Computed values

8H-carborundum by DFT (r2SCAN) -> calculated smallest direct gap 3.275 eV [experimental value: SiC (cubic, F-43m): smallest direct gap 6.0 eV (300 K)]
scandium indium nitride (ScInN2) (space group P3m1, No. 156) by PET-MAD-S 1.6 (machine-learned potential) -> bulk modulus 133 GPa
indium gallium aluminum phosphide (InGaAlP3) (space group Imm2, No. 44), (001) biaxial strain, ε = +1.5% by MACE-MPA-0 (machine-learned potential) -> energy relative to the unstrained cell 3.400 meV/atom, mean in-plane stress, positive in tension 1.578 GPa
hafnium titanium oxide (HfTi3O8) (space group C2/m, No. 12), ε_[001] = +0.75%, uniaxial by WC -> hole mass (harmonic mean over directions) 2.805 m_e
Ge3SnO8 (space group Immm, No. 71) by DFT (PBEsol) -> mean electron mass 0.21 electron masses
PtWSe4 (space group P2/m), at 1 GPa by rev-vdW-DF2 -> lattice constant a 5.456 Å, lattice constant b 3.533 Å, lattice constant c 6.564 Å, density 9.123 g/cm³, mean distance to the nearest neighbour 2.537 Å, shortest distance from Se to its first shell of neighbours 2.525 Å
indium gallium aluminum arsenide (InGaAlAs3) (space group Cm, No. 8) by PET-OMAD-S+D3(BJ) (machine-learned potential) (remark: without LO-TO splitting) -> top optical phonon 355 cm⁻¹
indium gallium phosphide (In3GaP4) (space group P-43m, No. 215), uniaxially strained by -3% along [110], zero transverse strain by DFT (r2SCAN) -> calculated band gap 1.08 eV [experimental value: In0.75Ga0.25P (P63mc): band gap 1.6 eV (nanostructure, 10 K, photoluminescence assigned to band-to-band emission)]
CuAl intermetallic (space group P-6m2, No. 187), uniaxially strained by -2.25% along [0001], zero transverse strain by PET-OMAD-S (machine-learned potential) -> lowest optical phonon at the zone centre (negative if imaginary) 180.9 cm⁻¹
hafnium molybdenum nitride (HfMo4N5) (space group C2/m, No. 12) by DFT (PBE) (remark: doubtful: it includes the strain energy of another functional's geometry) -> energy of formation -0.51 eV per atom
elemental gallium-I by PET-OMAD-S (machine-learned potential) -> volume 19.1 Å³ per atom [experimental value: volume 19.47 Å³/atom (diffraction)]
Pb2NbZrO6 (space group Fm-3m), +0.5% uniaxial strain along [110] by r2SCAN+rVV10 -> volume 13.8 Å³ per atom
strontium manganese tin oxide (Sr2MnSnO6) (space group I4/m, No. 87) by DFT (PBE) (remark: doubtful: it includes the strain energy of another functional's geometry) -> energy of formation -2.14 eV per atom
vanadium oxymonochloride (VOCl), sheet, in-plane ε_xx = ε_yy = +2.4% by SevenNet-l3i5 (machine-learned potential) -> energy relative to the unstrained cell 9.635 meV/atom, mean in-plane stress, positive in tension 2.880 N/m
In2GaAlSe6 (space group P-6m2) by vdW-DF-C09 -> calculated band gap 0.00 eV
dicesium sulfide (Cs2S) (space group Fm-3m, No. 225) by hybrid DFT (HSE06) -> calculated smallest direct gap 3.340 eV
GeSnO2 (space group Imma, No. 74) by hybrid DFT (HSE06) -> calculated smallest direct gap 2.890 eV
titanium(II) selenide (TiSe) (space group P6_3/mmc, No. 194), (0001) biaxial strain, ε = -2.4% by DFT (PBEsol) -> volume 16.0 Å³ per atom [experimental value: unstrained TiSe (P63/mmc): volume 17.06 Å³/atom (diffraction)]
B2 NiTi (space group Pm-3m) by MEAM (force field) -> volume 13.5 Å³ per atom [experimental value: NiTi (P21/m): volume 13.64 Å³/atom (diffraction)]
lithium metagallate (LiGaO2) (space group P4/mmm, No. 123), ε_[001] = -0.8%, uniaxial by SevenNet-l3i5+D3(BJ) (machine-learned potential) -> energy relative to the unstrained cell 0.778 meV/atom, uniaxial stress, positive in tension -3.750 GPa
YSn3 intermetallic (space group Fm-3m, No. 225) by rev-vdW-DF2 -> lowest optical phonon at the zone centre (negative if imaginary) 71.93 cm⁻¹
vanadium aluminum nitride (V3Al2N) (space group P4_132, No. 213) by revPBE (remark: doubtful: it includes the strain energy of another functional's geometry) -> energy of formation -0.54 eV per atom
PdNi3Ge2Si2 (space group Pm, No. 6) by SevenNet-l3i5 (machine-learned potential) -> bulk modulus 144 GPa
magnesium cadmium zinc oxide (MgCdZnO3) (space group Cm, No. 8), ε_[001] = +2%, uniaxial by DFT-LDA -> calculated band gap 0.71 eV